Computed values

| Crystal | Space group | System | Method | Remark | Result | measured |
|---|---|---|---|---|---|---|
| SnPbS2 | R-3m | - | SCAN | - | volume 25.4 Å³ per atom | - |
| wurtzite GaN | - | (11-20) in-plane biaxial strain of +2.4% | GFN1-xTB (tight binding) | - | volume 13.4 Å³ per atom | unstrained GaN (P63mc): volume = 11.52 Å³/atom (diffraction) |
| PbK4CSe | R3m | - | PBE+D3(BJ) | - | lattice constant a 5.286 Å; lattice constant c 31.89 Å; density 2.934 g/cm³; mean distance to the nearest neighbour 2.879 Å | - |
| CoKSe2 | C2/c | - | MACE-MPA-0 (machine-learned potential) | not the ground state | energy of formation -0.59 eV per atom | - |
| wurtzite InP | P6_3mc | - | DFT-PBEsol | - | volume 25.4 Å³ per atom | InP (F-43m): volume = 25.27 Å³/atom (diffraction) |
| Nb3WS8 | P-6m2 | (0001) in-plane biaxial strain of +2% | PBE+D3(BJ) | - | strain normal to the (0001) plane -0.645 % | - |
| Al2Ga2InN5 | Cm | +1.6% uniaxial strain parallel to [001] | PET-OMat-S (machine-learned potential) | - | volume 12.1 Å³ per atom | - |
| zinc blende GaAs | F-43m | +4.5% uniaxial strain parallel to [110] | GFN1-xTB (tight binding) | - | volume 24.5 Å³ per atom | unstrained GaAs (F-43m): volume = 22.59 Å³/atom (diffraction) |
| Sb2CS | R3m | - | DFT-PBEsol | - | density 5.912 g/cm³; mean distance to the nearest neighbour 2.320 Å; lattice constant a 3.470 Å; lattice constant c 23.24 Å; mean distance from the Sb site to its first shell of neighbours 2.244 Å | - |
| cubic BaTiO3 | Pm-3m | - | WC | - | mean electron mass 0.60 electron masses | BaTiO3 (P4mm): electron mass = 6.5 m_e |
| HfTiO4 | I-4m2 | - | DFT-PBE | - | volume 13.0 Å³ per atom | - |
| L12 Ni3Mn | Pm-3m | - | PET-OMat-S (machine-learned potential) | - | shear modulus (Hill average) 90.45 GPa; Young's modulus (Hill average) 232.0 GPa; elastic constant C11 246.6 GPa; elastic constant C12 143.7 GPa; elastic constant C44 131.9 GPa | - |
| Ga2CaP2 | P6_3/mmc | - | DFT-PBEsol | doubtful: the gap is so narrow that the bands may be crossed or inverted | computed smallest direct gap 0.615 eV | - |
| BePO3 | - | free-standing 2D crystal | DFT-PBE | - | computed band gap 3.19 eV | - |
| BAs | P6_3/mmc | (0001) in-plane biaxial strain of +1% | rev-vdW-DF2 | - | computed band gap 0.00 eV | unstrained BAs (zincblende, F-43m): band gap = 1.82 eV |
| B1 ZnO | - | +2% uniaxial strain parallel to [110] | PBEsol+D3 | - | volume 9.5 Å³ per atom | unstrained ZnO (P63mc): volume = 11.80 Å³/atom (diffraction) |